[DFT-LDA] AgZn2InSe4 (space group Pm, no. 6): lattice parameter along the a axis = 6.764 Å, b lattice parameter = 4.047 Å, cell parameter along the c axis = 7.026 Å, density = 5.779 g/cm^3, mean nearest-neighbor separation = 2.444 Å, ∠(a, c) of the conventional cell = 90.06 deg
[DFT (PBEsol)] hcp Ru (space group P63/mmc): lattice parameter along the a axis = 2.692 Å, cell parameter along the c axis = 4.245 Å, density = 12.60 g/cm^3, mean nearest-neighbor separation = 2.631 Å [expt.: a = 2.71 Å (hcp), density = 12.36 g/cm³ (hcp, 293 K, X-ray diffraction)]
[DFT (PBEsol)] HfZrN2 (space group P4/mmm, no. 123): lattice parameter along the a axis = 3.201 Å, cell parameter along the c axis = 4.522 Å, density = 10.67 g/cm^3, mean nearest-neighbor separation = 2.261 Å, shortest center-to-vertex distance in the N coordination polyhedron = 2.261 Å, longest N–X distance (X = first-shell neighbor) = 2.263 Å
[DFT (PBEsol)] InAlPAs (space group R3m), +1% biaxial strain in the (0001) plane: lattice parameter along the a axis = 4.115 Å, cell parameter along the c axis = 19.98 Å, density = 4.210 g/cm^3, mean nearest-neighbor separation = 2.478 Å, shortest center-to-vertex distance in the In coordination polyhedron = 2.553 Å, longest In–X distance (X = first-shell neighbor) = 2.578 Å
[PBE+D3(BJ)] Sb8Te3Se9 (space group Pm, no. 6), +1% [010] uniaxial strain: lattice parameter along the a axis = 11.37 Å, b lattice parameter = 4.092 Å, cell parameter along the c axis = 11.93 Å, density = 6.186 g/cm^3, mean nearest-neighbor separation = 2.728 Å, shortest center-to-vertex distance in the Te coordination polyhedron = 2.943 Å
[PBE+D3(BJ)] HfZrBr4Cl4 (space group P2), +1.5% uniaxial strain along [100]: lattice parameter along the a axis = 6.433 Å, b lattice parameter = 7.602 Å, cell parameter along the c axis = 6.477 Å, density = 4.010 g/cm^3, mean nearest-neighbor separation = 2.468 Å, shortest center-to-vertex distance in the Cl coordination polyhedron = 2.315 Å
[DFT (PBE)] Cu: lattice parameter along the a axis = 3.632 Å, density = 8.810 g/cm^3, mean nearest-neighbor separation = 2.568 Å [expt.: a = 3.61 Å (cubic), density = 8.96 g/cm³ (fc cubic, 293 K)]
[r2SCAN meta-GGA] Th2Sn3Bi3 (space group R-3m, no. 166), +3% [0001] uniaxial strain: lattice parameter along the a axis = 6.807 Å, cell parameter along the c axis = 17.31 Å, density = 10.38 g/cm^3, mean nearest-neighbor separation = 3.404 Å, shortest center-to-vertex distance in the Bi coordination polyhedron = 3.404 Å, longest Bi–X distance (X = first-shell neighbor) = 3.490 Å
[DFT (PBE)] Pb4SSeTe2 (space group Pmm2, no. 25), -0.8% isotropic strain within the (001) plane: lattice parameter along the a axis = 4.426 Å, b lattice parameter = 6.346 Å, cell parameter along the c axis = 9.037 Å, density = 7.819 g/cm^3, mean nearest-neighbor separation = 3.074 Å, shortest center-to-vertex distance in the S coordination polyhedron = 2.948 Å
[r2SCAN meta-GGA] Pt: lattice parameter along the a axis = 3.943 Å, density = 21.13 g/cm^3, mean nearest-neighbor separation = 2.788 Å, minimum nearest-neighbour distance for Pt = 2.788 Å [expt.: a = 3.92 Å (fcc), density = 21.4 g/cm³ (at STP)]
[DFT (PBEsol)] Pt2Pb7Sn (space group Cm, no. 8), +1% isotropic strain within the (001) plane: lattice parameter along the a axis = 9.502 Å, b lattice parameter = 9.486 Å, cell parameter along the c axis = 5.916 Å, density = 12.20 g/cm^3, mean nearest-neighbor separation = 2.871 Å, shortest center-to-vertex distance in the Pt coordination polyhedron = 2.755 Å
[DFT (PBEsol)] HfTiN2 (space group P3m1), -0.5% uniaxial strain along [1-100]: lattice parameter along the a axis = 3.083 Å, cell parameter along the c axis = 15.02 Å, density = 10.22 g/cm^3, mean nearest-neighbor separation = 2.162 Å, shortest center-to-vertex distance in the N coordination polyhedron = 2.120 Å, longest N–X distance (X = first-shell neighbor) = 2.231 Å